Calculations on Ba2TlP2 (Cmc21, #36) with HSE06 yield a computed energy gap of 0.0 eV. With SOGGA11, we obtain for MnNi2Bi (P4/mmm, #123) (remark: doubtful: it includes the strain energy of another functional's geometry) a formation energy of 0.0 eV/atom. With HSE06, we obtain for Ni2Si (Pnma) (-2.25% biaxial strain in the (100) plane) a computed energy gap of 0.0 eV. Experiment gives unstrained Ni2Si (Pnma) a band gap of 0 eV (metallic, no gap). With SCAN, we obtain for Al2Ga2P3As (P3m1, #156) a strong-absorption onset (α = 10 μm⁻¹) of 3.018 eV, a reflectance at 589 nm of 29.25 %, a refractive index n (λ = 589 nm) of 3.356, an absorption index k at 589 nm of 0.013, a refractive index n (λ = 193 nm) of 1.612 and an absorption index k at 193 nm of 2.919. Calculations on Mg4ZrTiO8 (P-1, #2) with r2SCAN-L yield a computed Eg^dir of 3.063 eV. Calculations on epsilon-Ti2N (ε_biax = -2.4% in the (100) plane) with HSE06 yield a strain energy per atom of 13.78 meV per atom and a mean in-plane normal stress in the tension-positive convention of -7.830 GPa. With PBEsol, we obtain for CdGaSbS (R3m, #160) (ε_biax = +1.5% in the (11-20) plane) a strain energy per atom of 3.549 meV per atom and a mean in-plane normal stress in the tension-positive convention of 1.557 GPa. With r2SCAN, we obtain for Mg2CuInSe4 (P1, #1) (Cm-ordered, unlike-pair fraction 54%) an energy difference ΔE with respect to the Cm arrangement having 46% dissimilar-atom pairs of 18.14 meV per atom. With PET-OMat-S (machine-learned potential), we obtain for BaPdIrSi2 (I-4m2, #119) a formation energy of -0.7 eV/atom. Calculations on C6F8O4 (P-1, #2) (external pressure of 4.5 GPa) with rVV10 yield a lowest ω_opt(Γ) (< 0 if imaginary) of 77.29 1/cm. With PET-OMat-S (machine-learned potential), we obtain for Mg2Pb5S5Se2 (Cm, #8) a volume per atom of 25 Å³ per atom. With r2SCAN+rVV10, we obtain for Ge3SiC4 (P-6m2) a computed Eg^dir of 1.706 eV. With r2SCAN, we obtain for CoNi3Ge2Si2 (Pm) a mean Co-site bond distance (CN = 10) of 2.488 Å. With PBEsol, we obtain for MoFe5 (P-62m) a formation energy of 0.0 eV/atom. Calculations on GdGa2 (P6/mmm) (+3% uniaxial strain along [1-100]) with PBEsol yield an electronic DOS in a window of about ±0.2 eV centered on the Fermi energy of 0.562 states/eV per atom, an average vF of 4.799 10⁵ m/s, a degree of spin polarisation around EF of -25.31 %, a largest atomic spin magnetic moment of 6.848 μ_B, a strain energy per atom of 8.519 meV per atom and a uniaxial stress (tension positive) of 4.141 GPa. With vdW-DF, we obtain for cinnabar (HgS) (P3221, #154) a computed energy gap of 0.7 eV. Experimentally, it has a band gap of 2.0 eV. With SevenNet-0 (machine-learned potential), we obtain for MoCu3Al6 (P3m1, #156) a volume per atom of 15 Å³ per atom. With PBEsol, we obtain for FeCoMn (Pnma) a lowest ω_opt(Γ) (< 0 if imaginary) of 166.2 1/cm. Calculations on NbMoCr2N2 (P4mm) with SevenNet-l3i5 (machine-learned potential) yield an elastic stiffness constant C44 of 34.06 GPa, a VRH Poisson's ratio of 0.354, a polycrystalline longitudinal elastic wave velocity vl of 5.828 km s⁻¹, a S-wave velocity of the polycrystalline material of 2.767 km s⁻¹ and a θD from the mean sound velocity of 414.4 K. Calculations on a two-dimensional crystal of GaB3N2P2 (uniaxial ΔL/L0 = -2% along the in-plane direction orthogonal to a shortest lattice vector) with LDA (remark: doubtful: the cell may not be fully relaxed) yield a computed energy gap of 1.6 eV. Calculations on hexagonal SrNiO3 (ε_[1-100] = +3%, uniaxial) with HSE06 yield a computed Eg^dir of 3.278 eV, a harmonic mean of the directional hole effective masses of 2.292 m_0, a strain energy per atom of 5.051 meV per atom and a uniaxial stress (tension positive) of 4.404 GPa. With SevenNet-l3i5 (machine-learned potential), we obtain for Hf2Fe2Zn (Immm, #71) (remark: without LO-TO splitting) a maximum zone-center phonon frequency (no LO-TO splitting) of 328 1/cm. With r2SCAN, we obtain for InMnAu2 (Fm-3m) an electronic DOS in a window of about ±0.2 eV centered on the Fermi energy of 0.362 states/eV per atom, an average vF of 9.790 10⁵ m/s, a degree of spin polarisation around EF of -30.84 % and a largest atomic spin magnetic moment of 4.183 μ_B. Calculations on BaAs3 (C2/m, #12) with LDA yield an electronic DOS in a window of about ±0.2 eV centered on the Fermi energy of 0.121 states/eV per atom.